Computed values

copper indium selenophosphate (CuInP$_{2}$Se$_{6}$), freestanding sheet, uniaxial Δa/a$_{0}$ = +1%, with a the shortest lattice vector / DFT (PBEsol) / theoretical bandgap: 0.54 eV
HfN$_{6}$TaV$_{4}$ [P3m1, No. 156], -2.4% (10-10) biaxial strain, out-of-plane dimension fixed / revPBE / theoretical bandgap: 0.00 eV
H$_{4}$Na$_{2}$NiO$_{10}$Se$_{2}$ [P-1, No. 2], under biaxial strain of +2% in the (100) plane / DFT (PBEsol) / theoretical bandgap: 1.26 eV
Mo$_{2}$Se$_{8}$TaW [Pmm2, No. 25], +2.25% (010) biaxial strain, out-of-plane dimension fixed / r²SCAN+D3(BJ) / theoretical bandgap: 0.00 eV
half-Heusler HfNiSn [F-43m] / DFT (PBEsol) / theoretical bandgap: 0.38 eV [experiment: band gap 0.49 eV (roughly, above 200 K, from the activation of conduction, on a single crystal)]
monoclinic indium(II) selenide / HSE06@PBE / theoretical bandgap: 1.09 eV [experiment: InSe (phase not stated): band gap 1.3 eV (300 K)]
Al$_{5}$BN$_{8}$Y$_{2}$ [P3m1, No. 156], at 9 GPa / HSE06 hybrid DFT / theoretical bandgap: 2.73 eV
N$_{2}$Ru$_{2}$TiW [P4mm, No. 99] / DFT-LDA / theoretical bandgap: 0.00 eV